{"compound": "C₆F₄I₂", "space_group": "P2₁/c, #14", "system": "-1% equibiaxial strain in (001)", "method": "rVV10", "average volume per atom [Å³ per atom]": 17.2, "lab value": "unstrained C6F4I2 (P21/c): volume 17.39 Å³/atom (180 K, diffraction)"}
{"compound": "Ba2FeCu3Ga10", "space_group": "Cm", "system": "at 2.5 GPa", "method": "PBEsol", "average volume per atom [Å³ per atom]": 17.5}
{"compound": "C₃H₆N₈", "space_group": "P-1, #2", "system": "under an applied pressure of 0.5 GPa", "method": "LDA", "average volume per atom [Å³ per atom]": 7.5, "lab value": "C3H6N8 (P-1) at ambient pressure: volume 8.57 Å³/atom (150 K, diffraction)"}
{"compound": "MnNbCo₄", "space_group": "F-43m, #216", "method": "MACE-MPA-0 (machine-learned potential)", "average volume per atom [Å³ per atom]": 12.4}
{"compound": "gamma-Nb4N3", "space_group": "I4/mmm", "method": "PBEsol", "average volume per atom [Å³ per atom]": 11.6}
{"compound": "PbCdTeSe", "space_group": "P4/mmm, #123", "method": "r2SCAN", "average volume per atom [Å³ per atom]": 29.2}
{"compound": "LaTlTe₂", "space_group": "R-3m, #166", "method": "MACE-MPA-0 (machine-learned potential)", "average volume per atom [Å³ per atom]": 38.9}
{"compound": "Co2Ag2Ir3", "space_group": "Cm", "system": "+0.8% biaxial strain in the (001) plane", "method": "r2SCAN", "remark": "doubtful", "average volume per atom [Å³ per atom]": 14.6}
{"compound": "LiIn₅S₄Se₄", "space_group": "P-42m, #111", "system": "+1% uniaxial strain parallel to [110]", "method": "PBEsol", "average volume per atom [Å³ per atom]": 26.0}
{"compound": "C₃H₆N₂S", "space_group": "P2₁/c, #14", "method": "LDA", "average volume per atom [Å³ per atom]": 8.5, "lab value": "volume 9.55 Å³/atom (120 K, diffraction)"}
{"compound": "PtCo₃Ga₄", "space_group": "R3, #146", "method": "PBEsol", "average volume per atom [Å³ per atom]": 12.7}
{"compound": "Lu₄Sb₃Se", "space_group": "Pmm2, #25", "method": "r2SCAN", "average volume per atom [Å³ per atom]": 27.5}
{"compound": "SiNH₆F", "space_group": "R3m, #160", "system": "under an applied pressure of 2 GPa", "method": "rev-vdW-DF2", "average volume per atom [Å³ per atom]": 9.1}
{"compound": "Mg₂Ge₅ZnO₈", "space_group": "P4mm, #99", "method": "rev-vdW-DF2", "average volume per atom [Å³ per atom]": 14.2}
{"compound": "Mg7S5SeTe", "space_group": "R3m", "method": "r2SCAN", "average volume per atom [Å³ per atom]": 19.1}
{"compound": "ordered Sn₀.₅Ge₀.₅Se₀.₅Te₀.₅", "space_group": "R3m, #160", "system": "+2% equibiaxial strain in (10-10)", "method": "HSE06", "average volume per atom [Å³ per atom]": 28.4}
{"compound": "Ga6As3P2Sb", "space_group": "Cm", "method": "PET-MAD-S 1.6 (machine-learned potential)", "average volume per atom [Å³ per atom]": 23.0}
{"compound": "Ni₂AlB₂", "space_group": "Cmmm, #65", "method": "PBEsol", "average volume per atom [Å³ per atom]": 9.1}
{"compound": "ordered Ag₂GeS₂Te₀.₅Se₀.₅", "space_group": "Cm, #8", "system": "+1% equibiaxial strain in (001)", "method": "PBEsol", "average volume per atom [Å³ per atom]": 23.8}
{"compound": "Ta₂Nb₂VN₅", "space_group": "P-6m2, #187", "method": "PBEsol", "average volume per atom [Å³ per atom]": 10.2}
{"compound": "ZrTaMo₆", "space_group": "Amm2, #38", "method": "HSE06", "average volume per atom [Å³ per atom]": 16.3}
{"compound": "Pt₇Cu", "space_group": "Fm-3m, #225", "system": "+2% uniaxial strain parallel to [111]", "method": "r2SCAN", "average volume per atom [Å³ per atom]": 15.0, "lab value": "unstrained Pt7Cu (Fm-3m): volume 14.77 Å³/atom (diffraction)"}
{"compound": "Ta₃Os", "space_group": "Pm-3n, #223", "method": "mBEEF", "average volume per atom [Å³ per atom]": 16.4}
{"compound": "MgZn₆S₆Se", "space_group": "R3m, #160", "system": "+1% equibiaxial strain in (0001)", "method": "PET-OMat-S+D3(BJ) (machine-learned potential)", "average volume per atom [Å³ per atom]": 20.6}
{"compound": "Ti₅Co₆Ni", "space_group": "Immm, #71", "method": "MACE-MPA-0 (machine-learned potential)", "average volume per atom [Å³ per atom]": 12.7}
{"compound": "TiVSn₂S₈", "space_group": "P2/m, #10", "system": "+1% equibiaxial strain in (001)", "method": "rev-vdW-DF2", "average volume per atom [Å³ per atom]": 20.9}
{"compound": "WCuAl", "space_group": "Imma, #74", "method": "MACE-MPA-0 (machine-learned potential)", "average volume per atom [Å³ per atom]": 13.6}
{"compound": "ordered LiIn₀.₅Ga₀.₅SeTe", "space_group": "C2, #5", "method": "r2SCAN", "average volume per atom [Å³ per atom]": 28.0}
{"compound": "Pt3O4", "space_group": "Pm-3n", "method": "r2SCAN", "average volume per atom [Å³ per atom]": 12.6}
{"compound": "CsCuF6", "space_group": "R-3", "system": "+1.5% biaxial strain in the (10-10) plane", "method": "PBEsol", "average volume per atom [Å³ per atom]": 16.4}
{"compound": "lithium indate (LiInO₂)", "space_group": "R-3m, #166", "method": "PBEsol", "average volume per atom [Å³ per atom]": 13.5}
{"compound": "LaMnP₂", "space_group": "R-3m, #166", "method": "PET-OMat-S (machine-learned potential)", "average volume per atom [Å³ per atom]": 18.6}